First-principles data

* rhombohedral ordered AlP0.25As0.5Sb0.25 [R3m, no. 160], +1% axial strain in the [0001] direction: MACE-MPA-0 (machine-learned potential) energy relative to the unstrained cell 0.807 meV/atom, uniaxial stress, positive in tension 1.074 GPa
* orthorhombic ordered In0.5Ga0.5P0.75As0.25 [Pmm2, no. 25], +2% axial strain in the [100] direction: LDA calculated band gap 0.50 eV
* NbS2, 2D sheet, both in-plane lattice constants changed by -3%: PET-OMAD-S (machine-learned potential) energy relative to the unstrained cell 17.99 meV/atom, mean in-plane stress, positive in tension -3.338 N/m
* cubic Rb [Im-3m, no. 229], +2% axial strain in the [001] direction: PET-OMAD-S (machine-learned potential) volume 84.8 Å³ per atom [measured: unstrained Rb (Im-3m): volume = 88.37 Å³/atom (77 K, diffraction)]
* tetragonal Sr2NbTiO6 [P4/mmm, no. 123], P = 2 GPa: PBEsol density of states within about 0.2 eV of the Fermi level 0.186 states/eV per atom
* monoclinic Hf2TiGeO8 [P2, no. 3]: PBEsol (remark: doubtful) hole mass (harmonic mean over directions) 2.325 m_e
* TaWMo [Fmm2], -3% biaxial strain in the (001) plane: PBE volume 16.1 Å³ per atom
* cubic PtSi [P213, no. 198]: PBEsol density 12.54 g/cm³, mean distance to the nearest neighbour 2.452 Å, lattice constant a 4.907 Å, mean distance from the Pt site to its 7 nearest neighbours 2.617 Å [measured: PtSi (MnP type, Pnma): density = 12.4 g/cm³]
* trigonal ordered InSe0.5S0.5 [P3m1, no. 156], P = 1.5 GPa: PBE+D3(BJ) volume 26.5 Å³ per atom
* BN [P63/mmc]: LDA bulk modulus 155 GPa [measured: bulk modulus = 36.5 GPa (hexagonal)]
* GeBi2Te4, sheet, +3% biaxial strain in its plane: PBE mean distance to the nearest neighbour 3.067 Å, height between the outermost atoms 11.02 Å, shortest distance from Ge to its first shell of neighbours 2.897 Å, longest distance from Ge to its first shell of neighbours 2.897 Å
* tetragonal FeCo2Pd [P4mm, no. 99]: PBE net moment 1.63 μB per atom
* orthorhombic ordered Sn0.5Si0.5O2 [Cmmm, no. 65]: HSEsol calculated smallest direct gap 3.965 eV
* cubic perovskite LaAlO3, +2% isotropic strain within the (111) plane: PBE+D4 mean electron mass 0.58 electron masses
* monoclinic AlPS2Te2 [C2, no. 5], +1.5% isotropic strain within the (001) plane: r2SCAN+D3(BJ) calculated smallest direct gap 0.722 eV
* tetragonal VMoN2 [P4/mmm, no. 123], P = 6 GPa: LDA (remark: doubtful) net moment 0.00 μB per atom